DFT results

HSE06 predicts that La2CdCuSi2 [P-6m2] has a compression modulus of 74 GPa.

r2SCAN predicts that BN [F-43m] (+2% uniaxial strain along [001], other dimensions held) (remark: without LO-TO splitting) has a maximum zone-center phonon frequency (no LO-TO splitting) of 1022 cm-1. Measurements on unstrained BN (zinc blende (cubic), F-43m) find a highest zone-centre phonon of 1056 cm⁻¹ (Raman scattering).